intermetallic RhPdZnAl in P4mm, cell parameters taken from RhPdZnGa
functional: BEEF-vdW
DOS near E_F (about ±0.2 eV): 0.345 states/eV per atom
average electron speed at the Fermi level: 5.558 10⁵ m/s
free-carrier plasma energy averaged over all directions: 5.158 eV
in-plane Drude plasma frequency: 5.482 eV
intraband plasma energy for polarisation parallel to the c axis: 4.439 eV
(ρλ)_avg over directions: 14.07 10⁻¹⁶ Ω m²

HfV2S2Se3Te in Cm
functional: HSE06+D3(BJ)
DOS near E_F (about ±0.4 eV): 0.232 states/eV per atom
spin polarization around the Fermi energy: 8.94 %
largest single-site spin moment (m_max): 1.552 Bohr magnetons
Hf3S2Se3Te–V3S2Se3Te mixing energy (Cm endmembers as reference): 35.14 meV atom⁻¹

intermetallic ZrCdGa2 in P4/mmm
functional: PET-OMat-S (machine-learned potential)
ΔE_f: -0.4 eV/atom

Sn4CGe3 in Amm2
functional: r2SCAN meta-GGA
density ρ: 5.680 g/cm^3
mean nearest-neighbour distance: 2.451 Å
cell length a: 4.144 Å
b: 8.454 Å
cell parameter along the c axis: 11.76 Å
nearest-neighbor distance averaged over Sn atoms: 2.461 Å

BaLa2ZnS5 in I4/mcm
functional: DFT (PBEsol)
lowest zone-centre optic mode frequency (negative when imaginary): 62.82 cm⁻¹
ε_∞ (isotropic average): 7.273
orientationally averaged refractive index in the long-wavelength limit: 2.697

WS in P-6m2
functional: HSE12
calculated band gap: 0.0 eV

Ti4Pt4SnSi3 (titanium platinum tin silicide) in P-43m
functional: r2SCAN meta-GGA
electron effective mass: 0.61 mₑ

ZnCd3SeTe3 in R3m
functional: SevenNet-0 (machine-learned potential)
average volume per atom: 33 Å^3/atom

intermetallic Mg6SnAl in P4/mmm
functional: DFT (PBEsol)
lowest zone-centre optic mode frequency (negative when imaginary): 88.83 cm⁻¹
300 K lattice-scattering resistivity in the basal plane: 7.419 μΩ cm
e-ph resistivity at 300 K (I ∥ c): 8.023 μΩ cm
λ: 0.382
electron mean free path at 300 K: 13.90 nm

Li2TiN2 (lithium titanium nitride) in P-3m1, uniaxial [1-100] strain of +2.4%, laterally clamped
functional: LDA+U
remark: without LO-TO splitting
highest-frequency Γ mode without LO–TO splitting: 684 cm⁻¹

Ba3Sc4O9 in R-3
functional: r2SCAN meta-GGA
low-frequency dielectric constant: 26

zinc germanium diarsenide (ZnGeAs2) in R3m
functional: r2SCAN meta-GGA
density ρ: 5.250 g/cm^3
mean nearest-neighbour distance: 2.421 Å
cell length a: 4.019 Å
cell parameter along the c axis: 19.52 Å
mean bond length between the Ge site and its 4 nearest neighbours: 2.498 Å
experiment: ZnGeAs2 (chalcopyrite, I-42d): density = 5.32 g/cm³

Tl2PdO2 in Cmc21
functional: r²SCAN+D3(BJ)-ATM
remark: doubtful: the gap is so narrow that the bands may be inverted
electron effective mass: 0.42 mₑ

Ti2RuAgAl2 in P-6m2
functional: DFT (PBEsol)
remark: without LO-TO splitting
highest-frequency Γ mode without LO–TO splitting: 339 cm⁻¹

NbPt2 in Immm
functional: r2SCAN meta-GGA
density ρ: 16.90 g/cm^3
mean nearest-neighbour distance: 2.802 Å
cell length a: 2.807 Å
b: 3.970 Å
cell parameter along the c axis: 8.518 Å
mean bond length between the Pt site and its 12 nearest neighbours: 2.820 Å
experiment: a = 2.801, b = 3.951, c = 8.459 Å (diffraction, on the paper's own axes)

Ga2Sc2AlN5 in R3m, at 3 GPa
functional: r2SCAN meta-GGA
lowest zone-centre optic mode frequency (negative when imaginary): 106.6 cm⁻¹
ε_∞ (isotropic average): 7.836
orientationally averaged refractive index in the long-wavelength limit: 2.799